formula  space group  case  measured  method  remark  result
PbVS₃  P6₃/mmc  -  -  HSE06  -  calculated energy band gap 0.00 eV
V  Im-3m  -  -  PW91  -  average DOS within approximately ±0.2 eV of the Fermi level 1.814 states/eV per atom; average Fermi velocity 3.854 10⁵ m/s
silica  Imma  (100)-plane biaxial strain: +0.8%  SiO2 (amorphous): electron mass = 0.5 m_e (film, tunnelling effective mass, thermally grown thin oxide, Fowler-Nordheim tunnelling)  revPBE+D3(BJ)  -  average electron effective mass 0.61 m₀
SrPbTi₂O₆  Fm-3m  in the BaSrTi₂O₆ lattice  -  MACE-MPA-0 (machine-learned potential)  -  G_Hill 89.59 GPa; VRH Young's modulus 226.1 GPa; C11 263.7 GPa; C12 105.4 GPa; C44 97.30 GPa; VRH Poisson's ratio 0.262
Li2BaSrCl6  P4/mmm  -  -  PBE+D3  doubtful: it includes the strain energy of another functional's geometry  formation energy -2.33 eV/atom
AgBeAs  P6₃/mmc  -  -  PET-MAD-S 1.6 (machine-learned potential)  without LO-TO splitting  highest Γ-point phonon frequency 582 cm-1
Ti₆PtPd  P4/mmm  -  -  PBEsol  doubtful: it includes the strain energy of another functional's geometry  formation energy -0.35 eV/atom
YCl3  -  sheet, -1.5% biaxial strain in its plane  -  PET-OMAD-S (machine-learned potential)  -  lowest zone-center optical phonon frequency (negative if imaginary) 51.41 cm-1
HfTi₂VO₈  Cm  -  -  PBE  doubtful  hole effective mass (harmonic mean over directions) 4.916 m₀
TiSnSi₂O₈  P3  P3 ordering, 88% unlike pairs  -  PBE  -  configurational energy relative to the ordered P3 structure containing 25% unlike pairs -20.79 meV per atom
HfVS₄  P2₁/m  -  -  HSE06  -  net magnetization 0.17 μ_B/atom
ordered Si₀.₅Sn₀.₅  Fm-3m  -  -  PET-MAD-S 1.6 (machine-learned potential)  -  V/N 22.6 A^3/atom
fcc lanthanum trihydride  -  -  -  MACE-MPA-0 (machine-learned potential)  -  V/N 10.8 A^3/atom
In₂Ga₂PSb₃  P3m1  -  -  PET-OMAD-S (machine-learned potential)  -  bulk modulus K 49 GPa
Ba₂CaTi₃O₉  P-3m1  in the Ba₂SrTi₃O₉ lattice  -  vdW-DF-C09  -  calculated energy band gap 1.75 eV
Cd₃ZnTe₂Se₂  Amm2  -3.6% strain along the [001] axis, no transverse cell relaxation  -  GLLB-SC  -  hole effective mass (harmonic mean over directions) 0.227 m₀
AuSb3  P4/mmm  on the lattice of AuBi3  -  rSCAN  doubtful  average DOS within approximately ±0.2 eV of the Fermi level 0.488 states/eV per atom; average Fermi velocity 10.19 10⁵ m/s
NbMoN₂  P3m1  -  -  PBEsol  -  average DOS within approximately ±0.2 eV of the Fermi level 0.330 states/eV per atom
KNaFeF₄  I4mm  pressure: 6 GPa  -  PBEsol  -  highest spin magnetic moment among all atomic sites 3.213 Bohr magnetons
cubic strontium titanate  -  -  volume = 11.85 Å³/atom (diffraction)  LDA  -  V/N 11.5 A^3/atom
NbZrCrN₃  P3m1  -  -  AM05  -  net magnetization 0.00 μ_B/atom
Li₂HfMoO₆  R3  -  -  PBE  doubtful: it includes the strain energy of another functional's geometry  formation energy -2.50 eV/atom
tantalum pentoxide  Pmm2  (001)-plane biaxial strain: -2%  -  PET-MAD-S 1.6 (machine-learned potential)  -  strain energy Es 11.40 meV per atom; average in-plane normal stress (+ tensile, − compressive) -7.421 GPa
sodium bismuth sulfide  I4₁/amd  -  -  PET-MAD-S 1.6 (machine-learned potential)  -  V/N 23.4 A^3/atom
FePdAgIn  F-43m  -  -  PBEsol  -  V/N 15.9 A^3/atom
InFeO₂  Fddd  -  -  PBE+U  -  formation energy -1.26 eV/atom
MgYV2O6  P21  -  -  PBE+U  -  formation energy -3.00 eV/atom
TaVO5  C2/m  -  -  LAK  -  calculated minimum direct band gap 2.079 eV
NbMoRuCo  Pmmm  -  -  PBEsol  -  transverse acoustic velocity vT in polycrystalline form 2.826 km s⁻¹; Debye temperature (elastic) 393.3 K
SrBiCuS₃  Cmcm  -  -  AM05  -  formation energy -0.95 eV/atom
alpha-NiS  P63/mmc  started as P63mc  -  MACE-MPA-0 (machine-learned potential)  -  energy per atom referenced to the P-3m1 structure 0.00 meV per atom
HgBeS2  P3m1  -  -  PET-OMat-S (machine-learned potential)  -  C44 30.45 GPa